TiGeO4 (Cmmm), +1% biaxial strain in the (100) plane
functional: rigid-ion Morse (force field)
mean atomic volume: 10.1 Å³ per atom

alpha-titanium, +0.5% isotropic strain within the (0001) plane
functional: GFN1-xTB (tight binding)
mean atomic volume: 18.4 Å³ per atom
measured: unstrained Ti (P63/mmc): volume 17.66 Å³/atom (diffraction)

LaYAl2O6 (P4/mmm), -0.8% uniaxial strain along [001]
functional: GGA-PBEsol
mean atomic volume: 10.3 Å³ per atom

Ga$_2$AlPAs$_2$ (I-4m2, #119)
functional: GGA-PBEsol
mean atomic volume: 21.9 Å³ per atom

stishovite (silica)
functional: DFT-LDA
mean atomic volume: 7.7 Å³ per atom
measured: volume 7.75 Å³/atom (diffraction)

hafnium diselenide (I-42d, #122)
functional: GGA-PBE
mean atomic volume: 35.6 Å³ per atom

AuCuSn2 (P-3m1), -0.8% biaxial strain in the (0001) plane
functional: GGA-PBE
mean atomic volume: 21.2 Å³ per atom

TeSe$_5$ (C2, #5), under 3 GPa
functional: GGA-PBE
mean atomic volume: 25.1 Å³ per atom

ScInGaAlO$_6$ (R3, #146), +1.5% isotropic strain within the (0001) plane
functional: GGA-PBEsol
mean atomic volume: 10.8 Å³ per atom

PbBi$_2$Te$_4$ (I-4m2, #119), under 6 GPa
functional: PBEsol+SOC
mean atomic volume: 31.2 Å³ per atom

VCoSi (F-43m, #216), +1% isotropic strain within the (001) plane
functional: GGA-PBEsol
mean atomic volume: 13.0 Å³ per atom
measured: unstrained VCoSi (Pnma): volume 12.23 Å³/atom (293 K, diffraction)

GdIn (Pm-3m, #221)
functional: r²SCAN
mean atomic volume: 27.2 Å³ per atom
measured: volume 28.09 Å³/atom (diffraction)

RbBe$_2$BO$_3$F$_2$ (R32, #155)
functional: GGA-PBEsol
mean atomic volume: 12.6 Å³ per atom
measured: volume 12.53 Å³/atom (293 K, diffraction)

Zr$_3$NiSi$_4$ (Pm, #6)
functional: PET-OMat-S (machine-learned potential)
mean atomic volume: 16.6 Å³ per atom

Co$_3$Ag$_3$Al$_2$ (Fmmm, #69)
functional: EAM (force field)
mean atomic volume: 14.8 Å³ per atom

VMoZn6 (P4/mmm), +2.4% biaxial strain in the (100) plane
functional: PET-MAD-S 1.6 (machine-learned potential)
mean atomic volume: 14.0 Å³ per atom

Ge2TiSiN4 (I-4)
functional: r²SCAN
mean atomic volume: 13.2 Å³ per atom

Cu$_2$InGaSe$_4$ (I-4, #82), +1.5% isotropic strain within the (100) plane
functional: CHGNet 0.3.0 (machine-learned potential)
mean atomic volume: 24.1 Å³ per atom

Cs$_2$SnGeI$_6$ (P4/mmm, #123)
functional: GGA-PBEsol
mean atomic volume: 43.4 Å³ per atom

SbNbO$_4$ (Pna2$_1$, #33), +1% isotropic strain within the (001) plane
functional: MACE-MPA-0 (machine-learned potential)
remark: doubtful
mean atomic volume: 14.8 Å³ per atom
measured: unstrained SbNbO4 (Pna21): volume 13.47 Å³/atom (diffraction)

SnSi$_3$CGe$_3$ (Pmm2, #25)
functional: GFN1-xTB (tight binding)
mean atomic volume: 20.1 Å³ per atom

TaWCN (Pmm2, #25)
functional: rev-vdW-DF2
mean atomic volume: 10.6 Å³ per atom

YLuTa$_2$O$_8$ (P2, #3), +1.2% isotropic strain within the (010) plane
functional: GGA-PBEsol
mean atomic volume: 12.1 Å³ per atom

15R-zinc sulfide, under 6 GPa
functional: GGA-PBEsol
mean atomic volume: 18.0 Å³ per atom
measured: ZnS (15-layer polytype, R3m) at ambient pressure: volume 19.85 Å³/atom (diffraction)

NbReSe2Te2 (P2/m)
functional: rev-vdW-DF2
mean atomic volume: 22.8 Å³ per atom

ordered ZnS$_{0.5}$Se$_{0.5}$ (P3m1, #156), +3% isotropic strain within the (0001) plane
functional: GGA-PBEsol
mean atomic volume: 21.7 Å³ per atom

SbB$_3$N$_4$ (Pmm2, #25)
functional: PBE+D3(BJ)
mean atomic volume: 13.1 Å³ per atom

CuMg$_4$As$_3$ (P-6m2, #187)
functional: GGA-PBEsol
mean atomic volume: 21.1 Å³ per atom

Ni$_3$PtSi$_4$ (Pm, #6), uniaxially strained by -2.4% along [001]
functional: r²SCAN
mean atomic volume: 12.6 Å³ per atom

ScNbO4 (Cmmm), +3% uniaxial strain along [010]
functional: PET-OMat-S (machine-learned potential)
mean atomic volume: 12.6 Å³ per atom

Cd5S3Se2 (R3m), +3% biaxial strain in the (0001) plane
functional: DFT-LDA
mean atomic volume: 26.5 Å³ per atom

Cs$_2$Pb$_2$Cl$_3$I$_3$ (P-4m2, #115)
functional: PBE+D3(BJ)
mean atomic volume: 44.3 Å³ per atom